* Al₇AuCa₂ [P4̄m2]: SCAN computed band gap 0.00 eV
* C₂SbTi₄Zn [P6̄m2], fixed Ti₄AuC₂Sb cell: BLYP computed band gap 0.00 eV
* calcium thioaluminate [R3̄m], under +1.5% shear between [11̄00] and [0001]: r2SCAN computed band gap 2.28 eV; vs experiment: unstrained CaAl2S4 (Fddd): band gap 4.63 eV (single crystal, 300 K, optical energy gap)
* CuNbRu₂ [P4/mmm]: HSE06 computed band gap 0.00 eV
* Nb₆TiV [P4/mmm], fixed TiVMo₆ cell: HISS+SOC computed band gap 0.00 eV
* AlAs₇Ga₅In [R3m]: TASK computed band gap 1.18 eV
* K₂MgSTe₂Zn [Cm]: DD-r2SCANH computed band gap 3.84 eV
* H₂HfTe [R3m]: PBEsol0 computed band gap 1.34 eV
* Sc₂Zn₆Zr [P6/mmm]: rVV10 computed band gap 0.00 eV
* Cu2CdGeTeSSe2 [Cm]: evGW@r2SCAN computed band gap 0.41 eV
* BeB2C2 [Pnnm]: HLE17 computed band gap 1.95 eV
* Ga₂InPSb₂ [Cmc2₁]: B1WC computed band gap 0.47 eV
* Ir₂SSe₅Zr [Cm], P = 4.5 GPa: optPBE-vdW computed band gap 0.00 eV
* As₄Ca₂SiSn [I4̄]: r2SCAN+SOC computed band gap 1.31 eV
* CdMgTe₄Zn₂ [Pm]: PBEsol computed band gap 1.23 eV
* Sr4GeSI2 [P2/m]: r2SCAN+rVV10 computed band gap 0.29 eV
* aluminum monotelluride [C2/m]: rVV10 computed band gap 1.31 eV
* Al₂Sc₃Zn [P4/mmm], +3% (110) biaxial strain: HSE06 computed band gap 0.00 eV
* Ga4B2As3Sb3 [P3m1], +0.5% biaxial strain in the (0001) plane: PBEsol computed band gap 0.00 eV
* Co₂FeMnNi₈ [Fmm2]: PBEsol computed band gap 0.00 eV
* Au₂LiSn [Fm3̄m]: HSE06 computed band gap 0.00 eV
* AlCdSbSe [R3m], -2% (0001) biaxial strain: GW (G0W0@HSE06) computed band gap 1.53 eV
* cotunnite-type CaH2 [Pnma]: HSE12 computed band gap 4.39 eV
* MgNb₂Ni₃ [P4/mmm], fixed MgNb₂Ir₃ cell: HSE06 computed band gap 0.00 eV
* AlB3N4 [P-4m2], at 12 GPa: DD-r2SCANH computed band gap 5.52 eV
* Cs2Hg2Br2I3Cl [Pm]: HSE06 computed band gap 3.18 eV
* Ge3Si5 [I-42m]: mBJ computed band gap 1.17 eV
* Ca₂CdO₆Se [R3̄]: r2SCAN (remark: doubtful: two programs disagree under PBEsol) computed band gap 2.15 eV
* In2TeS4 [C2/m], -0.75% biaxial strain in the (001) plane: LDA computed band gap 0.65 eV
* K2PdH6 [Fm-3m]: HSE06 computed band gap 4.41 eV
* W2Mo2Te5Se3 [Pm]: HSE06 computed band gap 1.25 eV
* O₆Sb₂SnSr [R3], uniaxial strain ∥ [0001]: +4.5%, transverse dimensions constant: GW (G0W0@r2SCAN) computed band gap 4.85 eV